When AsGa2AlN4 in #6 is calculated with HSEsol (remark: doubtful: the step to a band edge, which was taken from another method's bands, may not hold here), the calculated band-gap energy is 0.57 eV.
We ran GW (G0W0 from PBE) on SnGeO4 in Cmmm and found that its calculated band-gap energy is 2.09 eV.
When Al3PAs2 in #156 is calculated with B3LYP, the calculated band-gap energy is 2.77 eV.
When rhombohedral CsGeBr3 in R3m (+2% biaxial strain in the (0001) plane) is calculated with GW (G0W0 from PBE), the calculated band-gap energy is 2.83 eV.
We ran PBE on dinickel germanide in #62 (-1% biaxial strain in the (100) plane) and found that its calculated band-gap energy is 0.00 eV.
When B4 magnesium oxide is calculated with PBE0@PBE, the calculated band-gap energy is 5.79 eV. As measured, MgO (rocksalt, Fm-3m) has a band gap of 7.67 eV (direct).
We ran HSE06@PBE on ordered Ge0.25Si0.75O2 in #12 (+1% uniaxial strain along [001]) and found that its calculated band-gap energy is 6.19 eV.
We ran HSE06 on B3P2N in #36 and found that its calculated band-gap energy is 1.58 eV.
We ran GLLB-SC on 10H-zinc sulfide and found that its calculated band-gap energy is 3.49 eV. In the lab, ZnS (cubic, F-43m) shows a band gap of 3.67 eV (298 K).
When calcium orthostannate in #55 (+1.2% shear strain between [100] and [010]) is calculated with PBEsol, the calculated band-gap energy is 2.83 eV. In the lab, unstrained Ca2SnO4 (Pbam) shows a band gap of 5.05 eV.
When half-Heusler TaFeSb in F-43m (+3% uniaxial strain along [110], other dimensions held) is calculated with PBE, the calculated band-gap energy is 0.81 eV. Experiment gives unstrained TaFeSb (F-43m) a band gap of 0.53 eV (room-temperature FTIR reflectance).
We ran r2SCAN on K4AgAuBi2 in C2/m (-0.5% biaxial strain in the (100) plane) and found that its calculated band-gap energy is 1.29 eV.